crystal  symmetry  case  method  remark  result  experimental value
ordered Ge0.5Si0.5O2  P2_1, No. 4  uniaxial [100] strain of +1.5%  MACE-MPA-0+D3(BJ) (machine-learned potential)  -  E_strained − E_unstrained 0.481 meV per atom; tension-positive uniaxial stress 0.665 GPa  -
LaTi3Si4  Pm  -3.6% biaxial strain in the (010) plane  DFT-r2SCAN  -  a 5.015 angstrom; unit cell dimension b 3.799 angstrom; unit-cell parameter c 7.146 angstrom; theoretical density 4.819 g/cc; mean distance to the closest neighbouring atom 2.535 angstrom; shortest bond length from Si to its first coordination sphere 2.411 angstrom  -
yttrium indium nitride YIn3N4  Cmmm, No. 65  -  DFT-PBE  -  theoretical density 7.535 g/cc; mean distance to the closest neighbouring atom 2.352 angstrom; a 6.704 angstrom; unit cell dimension b 9.463 angstrom; unit-cell parameter c 3.400 angstrom; In-site bond length averaged over the 6 nearest neighbours 2.374 angstrom  -
Cu  Fm-3m  -  DFT-PBEsol  -  bulk elastic modulus 177 GPa  bulk modulus = 138 GPa (fcc)
LiIn3  Pm-3m  -  DFT (LDA)  -  cell volume per atom 21.5 A^3/atom  -
fcc Ir  Fm-3m  -  DFT-PBE  -  density of states N(E) averaged over approximately EF ± 0.2 eV 0.949 states/eV per atom; average electron speed at the Fermi level 7.653 10⁵ m/s  -
W3VSe2Te6  Pm  -  PBE+D3(BJ)  -  cell volume per atom 23.2 A^3/atom  -
InGaAsSb  P3m1, No. 156  -0.75% equibiaxial strain in (0001)  HSEsol  -  calculated bandgap energy 0.00 eV  -
hafnium tantalum carbide HfTa3C4  Pm-3m, No. 221  pressure: 5 GPa  DFT-PBE  without LO-TO splitting  highest phonon wavenumber at q = 0 (without LO–TO splitting) 672 1/cm  -
fcc Au  -  -  DFT-PBE  -  density of states N(E) averaged over approximately EF ± 0.2 eV 0.291 states/eV per atom; average electron speed at the Fermi level 13.30 10⁵ m/s; arithmetic mean of the Voigt and Reuss shear moduli 18.73 GPa; polycrystalline Young's modulus (Hill) 53.80 GPa; C11 155.5 GPa; C12 133.5 GPa  shear modulus = 27 GPa (polycrystal, pure, annealed), Young's modulus = 81 GPa (fcc), C11 = 201.6 GPa (single crystal, 0 K), C12 = 157 GPa (fcc)
nickel tin niobium oxide NiSnNb2O8  C2/m, No. 12  -  PBE+U  -  net spin moment 0.17 μ_B/atom  -
LiMgN  P42/mmc  -  DFT-PBEsol  -  low-frequency dielectric constant 10.9  -
BaFe2P2  I4/mmm  -3% biaxial strain in the (100) plane  PW91  -  density of states N(E) averaged over approximately EF ± 0.2 eV 0.471 states/eV per atom  -
ordered Zr0.5Ti0.5O2  I-4m2, No. 119  +1.5% equibiaxial strain in (001)  DFT-PBE  -  E_strained − E_unstrained 4.307 meV per atom; mean biaxial stress (tension positive) 3.681 GPa  -
Hf3Si3N8  Imm2  -  DFT-PBE  -  theoretical density 7.392 g/cc; mean distance to the closest neighbouring atom 1.810 angstrom; a 6.308 angstrom; unit cell dimension b 6.979 angstrom; unit-cell parameter c 7.467 angstrom; d_avg (Hf site to first-shell neighbours) 2.199 angstrom  -
ZrVN2  P4/mmm  -  DFT-PBE  doubtful  near-EF spin polarization 43.13 %; highest spin moment of any atom 1.088 μ_B  -
ordered Ge0.5Si0.5C  P-6m2, No. 187  +0.75% equibiaxial strain in (0001)  PBE+D3(BJ)  -  cell volume per atom 14.7 A^3/atom  -
In2Ga3YN6  P3m1  +1.5% biaxial strain in the (0001) plane, other dimensions held  DFT-PBE  -  calculated bandgap energy 0.54 eV  -
platinum tungsten oxide PtWO4  P2/c, No. 13  -  revPBE  -  cell volume per atom 12.5 A^3/atom  -
MoSeS  C2/m, No. 12  -1% equibiaxial strain in (100)  r2SCAN+D3(BJ)  -  maximum first-shell bond length around molybdenum 2.524 angstrom; εzz (z normal to the (100) plane) 0.432 %  -
ordered Mg0.25Zn0.75S  P-43m, No. 215  -1.5% equibiaxial strain in (111)  DFT-PBE  -  a 5.472 angstrom; theoretical density 3.535 g/cc; mean distance to the closest neighbouring atom 2.357 angstrom; shortest bond length from Zn to its first coordination sphere 2.348 angstrom; maximum first-shell bond length around zinc 2.363 angstrom; εzz (z normal to the (111) plane) 1.034 %  -
ordered Mg0.5Cd0.5Se  P6_3mc, No. 186  -  DFT-PBE  -  calculated bandgap energy 1.26 eV  -
MoSeTe  -  nanosheet, biaxial in-plane strain ε = +2.4%  DFT-PBEsol  -  E_strained − E_unstrained 13.84 meV per atom; mean normal membrane stress (tension positive) 2.753 N/m  -
ordered HgS0.5Se0.5  Amm2, No. 38  -  DFT-r2SCAN  -  density of states N(E) averaged over approximately EF ± 0.2 eV 0.318 states/eV per atom; average electron speed at the Fermi level 6.244 10⁵ m/s  -